Simulation summary

formula, symmetry, system, experiment, method, volume per atom [Å^3/atom]
Pb2ZrTiO6, R3m, +1.6% biaxial strain in the (0001) plane, -, CHGNet 0.3.0 (machine-learned potential), 14
2H-copper gallium oxide, -, -, CuGaO2 (R-3m): volume 11.32 Å³/atom (diffraction), PBEsol, 11
B2 RuTi, -, uniaxially strained by +2% along [001], unstrained RuTi (Pm-3m): volume 14.47 Å³/atom (diffraction), SevenNet-l3i5 (machine-learned potential), 15
Mn2YEr2Ge2, No. 57, -, -, PBE, 21
NaCl-type ytterbium monoselenide, -, -, volume 22.67 Å³/atom (diffraction), PBE+SOC, 25
TiSiN2O, No. 4, (001)-plane biaxial strain: +1.5%, -, r²SCAN, 14
LaAlGe, I41md, -, volume 23.23 Å³/atom (diffraction), PBE, 24
Ga2SbF, No. 187, -, -, rev-vdW-DF2, 25
ZnCs3Cl5, No. 140, uniaxially strained by -3% along [110], "unstrained ZnCs3Cl5 (I4/mcm): volume 34.39 Å³/atom (292 K, diffraction)", MACE-MPA-0+D3(BJ) (machine-learned potential), 34
MnBaSb2, No. 139, uniaxially strained by +0.75% along [110], unstrained MnBaSb2 (I4/mmm): volume 31.22 Å³/atom (diffraction), r²SCAN, 31
Mg3CdF8, C2/m, -, -, WC, 12
BiTiO3, Pm-3m, -, -, PBEsol, 12
Pt2LaGeSi, No. 25, -, -, PET-OMat-S (machine-learned potential), 19
Al2YLuO6, No. 123, -, -, PBEsol, 10
W2MoTaS8, P-6m2, -, -, PBE+D3(BJ), 18
Zn4Cd2S3Te3, No. 8, (001)-plane biaxial strain: +3%, -, Stillinger-Weber (force field), 26
CuPt-ordered In0.5Ga0.5As, No. 160, (0001)-plane biaxial strain: -2%, -, PBEsol, 25
CuAu-ordered Ga2PAs, P-4m2, -0.5% uniaxial strain along [001], -, PET-OMat-S+D3(BJ) (machine-learned potential), 21
MnNbSi, No. 189, (0001)-plane biaxial strain: -3%, unstrained MnNbSi (P-62m): volume 14.07 Å³/atom (diffraction), PBEsol, 13
CsAlO2, Fd-3m, -, volume 16.60 Å³/atom (diffraction), PBE, 17
WMoSe2Te2, Cm, +2.4% uniaxial strain along [010], -, rev-vdW-DF2, 23
InScO3, No. 194, -, -, r²SCAN, 13
LiTaF3, P63/mmc, -, -, r²SCAN, 17
ordered Ga0.5Al0.5P, No. 156, uniaxially strained by +1.5% along [11-20], -, MS2, 21